How well do first-principles methods describe YSn2 (Cmcm)?

### Formation energy
| source | value | notes |
|---|---|---|
| r2SCAN meta-GGA | -0.639 eV/atom | calculated |
| vdW-DF-cx | -0.688 eV/atom | calculated |
| rev-vdW-DF2 | -0.666 eV/atom | calculated |
| vdW-DF3-opt2 | -0.666 eV/atom | calculated |
| MACE-MPA-0 (machine-learned potential) | -0.621 eV/atom | calculated |
| DFT (PBEsol) | -0.706 eV/atom | calculated |
| DFT (PBE) | -0.612 eV/atom | calculated |
| experiment | -194.5 kJ/mol, or -0.6721 eV/atom | formation enthalpy, direct isoperibol calorimetry |
| experiment | -195 kJ/mol, or -0.672 eV per atom | formation enthalpy, give or take 0.043, at room temperature, by calorimetry |